Simulation summary

Bi2FeAlO6 [C2/m]
functional: AM05
atomic volume: 11 A^3/atom

defect chalcopyrite ZnGa<sub>2</sub>Se<sub>4</sub> [I-4], -1% isotropic strain within the (001) plane
functional: DFT-r2SCAN
atomic volume: 24 A^3/atom

orthorhombic BiOCl [Pnma]
functional: PET-OMAD-S+D3(BJ) (machine-learned potential)
atomic volume: 18 A^3/atom
measured: BiOCl (P4/nmm): volume 18.49 Å³/atom (293 K, diffraction)

hexagonal LaPd<sub>2</sub>In [P6<sub>3</sub>/mmc], P = 8 GPa
functional: PET-OMat-S (machine-learned potential)
atomic volume: 21 A^3/atom
measured: LaPd2In (P63/mmc) at ambient pressure: volume 21.84 Å³/atom (293 K, diffraction)

Ti<sub>3</sub>C<sub>2</sub>Ge MAX phase, -3% uniaxial strain parallel to [1-100]
functional: PET-OMAD-S (machine-learned potential)
atomic volume: 12 A^3/atom

orthorhombic ordered ZnS<sub>0.25</sub>Se<sub>0.5</sub>Te<sub>0.25</sub> [Pmm2], +2% uniaxial strain parallel to [100]
functional: Stillinger-Weber (force field)
atomic volume: 24 A^3/atom

orthorhombic MgCl<sub>2</sub> [Pnnm]
functional: DFT-r2SCAN
atomic volume: 21 A^3/atom
measured: MgCl2 (P-3m1): volume 22.68 Å³/atom (diffraction)

cubic LiZrPt<sub>2</sub> [Fm-3m]
functional: SCAN
atomic volume: 16 A^3/atom

spinel Hf<sub>3</sub>N<sub>4</sub>
functional: DFT-PBE
atomic volume: 13 A^3/atom
measured: Hf3N4 (I-43d): volume 10.75 Å³/atom (diffraction)

Al3B3N4As2 [Amm2]
functional: PBE+D3(BJ)
atomic volume: 14 A^3/atom

YAl2N3 [P3m1]
functional: DFT-PBE
atomic volume: 13 A^3/atom

Ge5SiN8 [R-3m]
functional: PET-OMat-S (machine-learned potential)
atomic volume: 10 A^3/atom

tetragonal Sr<sub>2</sub>HfSnO<sub>6</sub> [P4/mmm]
functional: DFT-PBE
atomic volume: 14 A^3/atom

rhombohedral ordered Ga<sub>0.5</sub>Al<sub>0.5</sub>As<sub>0.5</sub>Sb<sub>0.5</sub> [R3m], +2% uniaxial strain parallel to [0001]
functional: DFT (LDA)
atomic volume: 25 A^3/atom

MnP-type PdSi
functional: PET-OMat-S (machine-learned potential)
atomic volume: 15 A^3/atom
measured: volume 14.51 Å³/atom (diffraction)

rhombohedral ScAl<sub>3</sub>O<sub>6</sub> [R3]
functional: DFT-r2SCAN
atomic volume: 9 A^3/atom

bcc Fe [Im-3m]
functional: optB88-vdW
atomic volume: 11 A^3/atom
measured: volume 11.78 Å³/atom (diffraction)

rhombohedral Bi<sub>2</sub>Te<sub>2</sub>Se [R-3m], -3% isotropic strain within the (0001) plane
functional: DFT (LDA)
atomic volume: 31 A^3/atom

trigonal AlB<sub>5</sub>N<sub>5</sub>P [P3m1]
functional: r2SCAN+D3(BJ)
atomic volume: 9 A^3/atom

orthorhombic W<sub>4</sub>Mo<sub>3</sub> [Fmm2], +2% uniaxial strain parallel to [010]
functional: PET-MAD-S 1.6 (machine-learned potential)
atomic volume: 16 A^3/atom

trigonal TaWMo<sub>3</sub>P<sub>5</sub> [P3m1]
functional: PET-OMAD-S (machine-learned potential)
atomic volume: 14 A^3/atom

Sn2Ge2SSe3 [Pm]
functional: rev-vdW-DF2
atomic volume: 25 A^3/atom

monoclinic SnGe<sub>2</sub>Se<sub>3</sub> [C2/m]
functional: MACE-MPA-0 (machine-learned potential)
atomic volume: 24 A^3/atom

trigonal ordered Mg<sub>0.5</sub>Zn<sub>0.5</sub>O [P3m1], -2.25% isotropic strain within the (0001) plane
functional: PBEsol+D3(BJ)
atomic volume: 11 A^3/atom

trigonal SbAlPAs [P3m1]
functional: RPBE
remark: doubtful: it relaxed to a cell whose proportions differ from the given one's by over 8%
atomic volume: 32 A^3/atom

GeSi2 [P3m1]
functional: CHGNet 0.3.0 (machine-learned potential)
atomic volume: 21 A^3/atom

rock-salt LaAs [Fm-3m], +1.5% uniaxial strain along [110]
functional: MACE-MPA-0 (machine-learned potential)
atomic volume: 30 A^3/atom
measured: unstrained LaAs (Fm-3m): volume 28.72 Å³/atom (diffraction)

zincblende GaN [F-43m]
functional: DFT (LDA)
atomic volume: 11 A^3/atom
measured: GaN (P63mc): volume 11.52 Å³/atom (diffraction)

rhombohedral LiAlO<sub>2</sub> [R-3m]
functional: SevenNet-0 (machine-learned potential)
atomic volume: 10 A^3/atom
measured: LiAlO2 (P41212): volume 10.43 Å³/atom (345 K, diffraction)

Ta2O5 [I4/mmm]
functional: MACE-MPA-0 (machine-learned potential)
atomic volume: 19 A^3/atom
measured: Ta2O5 (Pmmm): volume 12.73 Å³/atom (diffraction)

14H-SiC [P3m1], -0.8% uniaxial strain parallel to [11-20]
functional: PET-MAD-S 1.6 (machine-learned potential)
atomic volume: 10 A^3/atom
measured: unstrained SiC (P3m1): volume 10.35 Å³/atom (diffraction)

rhombohedral NaOH [R3m]
functional: PBEsol+D3
atomic volume: 10 A^3/atom
measured: NaOH (P21/m): volume 10.98 Å³/atom (diffraction)